First-principles data

HSE gives molybdenum phosphide (MoP) in Pnma, orthorhombic a calculated bandgap of 0.00 eV. As measured, MoP (P-6m2) has a band gap of 0 eV (a metal, no gap).
optB88-vdW predicts that HfZr₂TiO₈ in P4̄2m, tetragonal (+1% biaxial strain in the (100) plane, other dimensions held) has a calculated bandgap of 3.35 eV.
HSE gives Mg₂TeO₅ in Cmcm, orthorhombic a calculated bandgap of 4.31 eV.
HSE predicts that Cu₂InGaO₄ in C2/m, monoclinic has a calculated bandgap of 1.88 eV.
N12-SX gives HfZrSe3Te in P3m1 a calculated bandgap of 0.00 eV.
AM05 predicts that BaLaCoO₄ in I4mm, tetragonal has a calculated bandgap of 0.00 eV.
HISS+SOC predicts that pyrochlore cadmium pyrotantalate has a calculated bandgap of 4.47 eV. In the lab, Cd2Ta2O7 (Fd-3m) shows a band gap of 3.35 eV.
r²SCAN gives SrPbSe2 in R-3m a calculated bandgap of 1.90 eV.